Formula; Space group; System; experiment; Functional; Calculated minimum direct band gap [eV]
silver aluminate; Pna21, No. 33; +3% [001] uniaxial strain; -; SCAN0; 3.550
magnesium telluride; Fm-3m, No. 225; pressure: 0.5 GPa; MgTe (F-43m) at ambient pressure: band gap 3.6 eV; PBEsol+SOC; 1.892
RbNCO; R3m; -; -; PBE0; 6.610
NaMgAsO4; I-4, No. 82; -; -; hybrid DFT (HSE06); 6.010